half-Heusler MgLiSb [F-43m] by an optimally tuned hybrid (PBE-based, with a spin-orbit correction) → computed excess of the least direct gap over the band gap, by the optimally tuned hybrid 0.89 eV
MgTi4C2N3 [Immm] by r²SCAN → magnetic moment 0.00 μB per atom
Ga2Ta6Ge9As [C2], (110) slab by r²SCAN → surface energy 1.56 J/m²
CdCu2GeTeSe3 [Cm], (010) slab by r2SCAN+rVV10 → surface energy 0.57 J/m²
Ru2AgO4 [Pnma] by r²SCAN → formation energy -0.82 eV per atom
Rh2Ni [Immm], H interstitial defect (H_i) by r²SCAN (remark: in a cell of 15 atoms) → binding energy of one added H atom -0.13 eV, volume that one added H atom takes up 3.1 Å³
Al2Rh3Ti [P-3m1] by r²SCAN → volume 13.8 Å³ per atom
Cs2PbW3O12 [P213] by r²SCAN → volume 16.0 Å³ per atom
SnInPd4Mg2 [R-3m] by r²SCAN → magnetic moment 0.00 μB per atom
Al6SnO11 [C2/m] by r²SCAN → formation energy -2.97 eV per atom
Au2CuTi3 [Pmma], (021) slab by PBEsol → surface energy 1.92 J/m²
Co3VHf2 [R-3m] by r²SCAN → density 11.72 g/cm³, energy above competing phases 65 meV/atom, cohesive energy 5.52 eV/atom, states at Fermi level 0.85 per eV per atom
BiAsTe3 [Fdd2] by HSE06 → computed least direct gap 0.77 eV
SnLi2O3 [Fddd] by r²SCAN → shear modulus 59 GPa, Young's modulus 149 GPa
IrKSeS [P-3m1] by r²SCAN → bulk modulus 71 GPa
MgPt [P213] by r²SCAN → density 11.36 g/cm³, cohesive energy 4.45 eV/atom, states at Fermi level 0.383 per eV per atom
Sb9Te [P-3m1] by r2SCAN+D4 → shear modulus 25 GPa, Young's modulus 61 GPa
CsGdRu4Si2As2 [P4/mmm] by r²SCAN → computed band gap 0.00 eV
Na3Li4SrAg2Mg2Te8 [C2/m], (11-1) surface by r²SCAN → surface energy 0.32 J/m²
Ir2As3Te [P21] by r²SCAN → magnetic moment 0.00 μB per atom
pyrochlore In2Mn2O7 by r²SCAN → magnetic moment 0.55 μB per atom
La2O3 [P42/nmc] by r²SCAN → volume 18.4 Å³ per atom; vs experimental value: La2O3 (Ia-3): volume = 18.62 Å³/atom (diffraction)
CrCo2N3 [Imm2] by r²SCAN → density 5.87 g/cm³, energy above competing phases 118 meV/atom, cohesive energy 4.73 eV/atom, states at Fermi level 0.59 per eV per atom
Cu3BiLa2Sr2RbO10 [P-1] by r²SCAN → computed least direct gap 0.27 eV
Sc4MnY7N12 [Cm] by r2SCANh → volume 13.2 Å³ per atom
Bi2S3 [P-3c1] by r2SCAN+rVV10 → barrier to sliding 0.58 meV/Å², barrier to sliding, at the harder gap if there are two 0.58 meV/Å²
Ga3AsS3 [Pc], carriers: holes by HSE06 with spin-orbit coupling where it matters, averaged at 300 K, over all directions → mean hole mass in HSE06 0.95 mₑ
Cr4Mo2O9 [P-3c1] by r2SCAN+U → formation energy -2.22 eV per atom
ThMg2S4 [Pnma] by r²SCAN → density 4.71 g/cm³, energy above competing phases 70 meV/atom, cohesive energy 4.91 eV/atom
Sb2SiO5 [Cmc21] by HSE06 → volume 13.9 Å³ per atom
KRu11O47I [P1] by optB86b-vdW → magnetic moment 0.00 μB per atom
Pa7Ca8TeF48 [Fm-3m] by PBEsol → density 3.57 g/cm³, energy above competing phases 118 meV/atom